DFT results

AgUS₃ [Pnma] by DFT (r2SCAN) => heat of formation -1.07 eV/atom
delafossite CuAlO2 [R-3m] by DFT (r2SCAN) => direction-averaged CLTE at 300 K (full QHA with r2SCAN) 6.6 ×10⁻⁶ K⁻¹, fraction of the positive contribution to thermal expansion canceled by modes with negative Grüneisen parameters at 300 K (r2SCAN) 0.00 %, κ_lat/α_linear (r2SCAN, 300 K) 9.53 MW/m; vs experiment: linear thermal expansion coefficient 4.1 10⁻⁶/K (delafossite, along c)
CoGeTe [P21/c] by Boltzmann transport at a constant relaxation time (r2SCAN's bands fitted to HSE06's, with spin-orbit coupling) => Seebeck coefficient at 600 K and an electron concentration of 10²¹ cm⁻³ in the constant relaxation time approximation -128 μV K⁻¹, conductivity effective mass m*_c at 600 K for a hole concentration of 10²¹ cm⁻³ 0.46 mₑ, thermoelectric power for 10²¹ holes/cm³ at 600 K assuming a constant relaxation time 84 μV K⁻¹, n-type PF_best/PF_worst at 600 K and the optimal doping for the best axis 4.3, p-type power factor anisotropy at 600 K (best-axis peak over worst-axis value at the same doping) 4.4, n-type Fermi surface complexity factor N_v*K* (10²¹ cm⁻³, 600 K) 6.6
PdCu₅Zn₆ [P3̄m1], (011̄4) facet by DFT (r2SCAN) => work function Φ 4.75 eV
Ag₃Sn [P6₃/mmc] by r2SCAN+rVV10 => average volume per atom 18.5 Å³ per atom; vs experiment: Ag3Sn (Pmmn): volume 18.49 Å³/atom (diffraction)
Ba₄PdAs₂ [Cc] by r2SCAN+rVV10 => crystallographic density D_x 5.60 g/cm³, energy relative to competing phases 11 meV per atom, cohesive energy 3.90 eV/atom
Bi₂In₄S₉ [P2₁/m] by derived from AMSET without the carriers' screening of phonons (r2SCAN's bands fitted to HSE06's, with spin-orbit coupling), and from the phonons' Boltzmann equation (r2SCAN+rVV10) => peak n-type ZT at 900 K with the lattice thermal conductivity scaled from 300 K 0.48
Y4Se3S [Cmmm] by r2SCAN+rVV10 => crystallographic density D_x 5.62 g/cm³, energy relative to competing phases 4 meV per atom, cohesive energy 5.67 eV/atom, density of states at the Fermi energy 0.37 per eV per atom
BeHgSi₂As₄ [I4̄] by HSEsol => net magnetization 0.00 μB per atom
CuHgZnInTe₄ [I4̄] by DFT (r2SCAN) => heat of formation -0.37 eV/atom
ordered NaBa₀.₈Sr₀.₂MgGaSe₄ [P1] by DFT (r2SCAN) => heat of formation -1.45 eV/atom
FePdS [P2₁/m] by DFT (r2SCAN) => net magnetization 0.00 μB per atom